Cu3Au-type PtNi3, -2% biaxial strain in the (110) plane by r2SCAN -> mass per unit volume 13.24 g cm⁻³, average nearest-neighbor distance ⟨d_NN⟩ 2.510 Å, shortest Pt–X distance (X in the first shell) 2.510 Å, longest Pt bond length in the first coordination shell 2.612 Å, strain along the (110) plane normal 1.956 %
TiRu3 (P63/mmc) by PBEsol -> mass per unit volume 10.58 g cm⁻³, average nearest-neighbor distance ⟨d_NN⟩ 2.644 Å, lattice constant a 5.462 Å, c 4.264 Å, ⟨d⟩ from the Ti site to its 12 NNs 2.688 Å
In6Sb2SeS3 (Amm2) by r2SCAN -> mass per unit volume 6.133 g cm⁻³, average nearest-neighbor distance ⟨d_NN⟩ 2.739 Å, lattice constant a 5.910 Å, lattice parameter b 5.911 Å, c 17.17 Å, mean Se–neighbor distance (6 nearest neighbors) 2.942 Å
CsLuSe2 (P-3m1, #164) by r2SCAN -> mass per unit volume 6.113 g cm⁻³, average nearest-neighbor distance ⟨d_NN⟩ 3.039 Å, lattice constant a 4.147 Å, c 8.497 Å, ⟨d⟩ from the Lu site to its 6 NNs 2.847 Å
NaRhTe2 (R-3m, #166) by HSE06 -> mass per unit volume 6.263 g cm⁻³, average nearest-neighbor distance ⟨d_NN⟩ 2.818 Å, lattice constant a 4.013 Å, c 21.73 Å, ⟨d⟩ from the Na site to its 6 NNs 3.261 Å
BaScAgSe3 (Cmcm, #63) by HSE06 -> mass per unit volume 5.715 g cm⁻³, average nearest-neighbor distance ⟨d_NN⟩ 2.727 Å, lattice constant a 4.165 Å, lattice parameter b 14.08 Å, c 10.45 Å, ⟨d⟩ from the Sc site to its 6 NNs 2.815 Å
PtAgC4N4 (Cmcm, #63) by r²SCAN+D3(BJ) -> mass per unit volume 3.795 g cm⁻³, average nearest-neighbor distance ⟨d_NN⟩ 1.333 Å, lattice constant a 10.46 Å, ⟨d⟩ from the Pt site to its 4 NNs 1.974 Å
AgBTe2 (C2/m, #12) by r2SCAN -> mass per unit volume 6.232 g cm⁻³, average nearest-neighbor distance ⟨d_NN⟩ 2.262 Å, lattice constant a 11.48 Å, lattice parameter b 8.218 Å, c 4.309 Å, conventional-cell β 101.5 degrees
CaScAu2Pb2 (P-3m1) by r2SCAN -> mass per unit volume 10.15 g cm⁻³, average nearest-neighbor distance ⟨d_NN⟩ 2.920 Å, lattice constant a 4.689 Å, c 7.679 Å, ⟨d⟩ from the Au site to its 7 NNs 2.934 Å
InAl3N3P (Pm) by r2SCAN -> mass per unit volume 4.088 g cm⁻³, average nearest-neighbor distance ⟨d_NN⟩ 1.971 Å, lattice constant a 5.356 Å, lattice parameter b 3.364 Å, c 6.059 Å, conventional-cell β 90.45 degrees
Cd3SnSe4 (Pm-3m, #221) by r2SCAN -> mass per unit volume 6.705 g cm⁻³, average nearest-neighbor distance ⟨d_NN⟩ 2.880 Å, lattice constant a 5.761 Å, mean Cd–neighbor distance (6 nearest neighbors) 2.880 Å, mean Sn–neighbor distance (6 nearest neighbors) 2.880 Å
GdSnN (P4/nmm, #129) by PBEsol -> mass per unit volume 7.570 g cm⁻³, average nearest-neighbor distance ⟨d_NN⟩ 2.535 Å, lattice constant a 4.050 Å, c 7.756 Å, ⟨d⟩ from the N site to its 4 NNs 2.239 Å
CaTa2O6 (P4/mmm, #123) by HSE06 -> mass per unit volume 6.875 g cm⁻³, average nearest-neighbor distance ⟨d_NN⟩ 2.032 Å, lattice constant a 3.906 Å, c 7.882 Å, ⟨d⟩ from the Ca site to its 12 NNs 2.686 Å
Y4Cu3AgSn2 (Cm, #8) by r2SCAN -> mass per unit volume 6.758 g cm⁻³, average nearest-neighbor distance ⟨d_NN⟩ 2.738 Å, lattice constant a 8.695 Å, lattice parameter b 7.287 Å, c 7.248 Å, conventional-cell β 107.4 degrees
TaNbPt2S6Se2 (Cm) by r²SCAN+D3(BJ) -> mass per unit volume 7.174 g cm⁻³, average nearest-neighbor distance ⟨d_NN⟩ 2.416 Å, lattice constant a 11.41 Å, lattice parameter b 6.955 Å, c 8.172 Å, conventional-cell β 133.6 degrees
ScZr2HgN (P4/mmm) by r2SCAN -> mass per unit volume 8.266 g cm⁻³, average nearest-neighbor distance ⟨d_NN⟩ 2.412 Å, lattice constant a 4.475 Å, c 4.434 Å, ⟨d⟩ from the Hg site to its 12 NNs 3.155 Å
Cs2SnCl5Br (I4mm, #107) by r2SCAN -> mass per unit volume 3.600 g cm⁻³, average nearest-neighbor distance ⟨d_NN⟩ 2.757 Å, lattice constant a 7.523 Å, c 10.46 Å, ⟨d⟩ from the Sn site to its 6 NNs 2.484 Å
LuCuAl (P6_3/mmc, #194) by r2SCAN -> mass per unit volume 8.016 g cm⁻³, average nearest-neighbor distance ⟨d_NN⟩ 2.679 Å, lattice constant a 4.345 Å, c 6.728 Å, ⟨d⟩ from the Al site to its 10 NNs 2.901 Å
ScZr4Mg (Cmmm) by PBEsol -> mass per unit volume 5.390 g cm⁻³, average nearest-neighbor distance ⟨d_NN⟩ 3.046 Å, lattice constant a 4.608 Å, lattice parameter b 14.49 Å, c 4.007 Å, ⟨d⟩ from the Mg site to its 12 NNs 3.207 Å
BaIr2As2 (I4/mmm, #139) by r2SCAN -> mass per unit volume 10.38 g cm⁻³, average nearest-neighbor distance ⟨d_NN⟩ 2.653 Å, lattice constant a 4.068 Å, c 12.99 Å, ⟨d⟩ from the Ba site to its 16 NNs 3.630 Å [experiment: a = 4.052, c = 12.787 Å (polycrystal, 295 K, powder X-ray diffraction)]
V8TeSe3 (I4mm) by r²SCAN+D3(BJ) -> mass per unit volume 6.579 g cm⁻³, average nearest-neighbor distance ⟨d_NN⟩ 2.550 Å, lattice constant a 4.452 Å, c 19.67 Å, mean Se–neighbor distance (5 nearest neighbors) 2.524 Å, mean Te–neighbor distance (5 nearest neighbors) 2.753 Å
MgYIn2O (P4/mmm, #123) by r2SCAN -> mass per unit volume 5.437 g cm⁻³, average nearest-neighbor distance ⟨d_NN⟩ 2.554 Å, mean Y–neighbor distance (2 nearest neighbors) 2.244 Å, mean In–neighbor distance (2 nearest neighbors) 2.471 Å
pseudocubic Si3P4 (P-43m), -0.75% biaxial strain in the (110) plane by r2SCAN -> mass per unit volume 2.674 g cm⁻³, average nearest-neighbor distance ⟨d_NN⟩ 2.262 Å, shortest Si–X distance (X in the first shell) 2.261 Å, longest Si bond length in the first coordination shell 2.270 Å, strain along the (110) plane normal 0.302 %
MoTaNbAl9 (Fmm2, #42) by r2SCAN -> mass per unit volume 5.498 g cm⁻³, average nearest-neighbor distance ⟨d_NN⟩ 2.688 Å, lattice constant a 5.400 Å, lattice parameter b 8.457 Å, c 16.20 Å, ⟨d⟩ from the Mo site to its 12 NNs 2.795 Å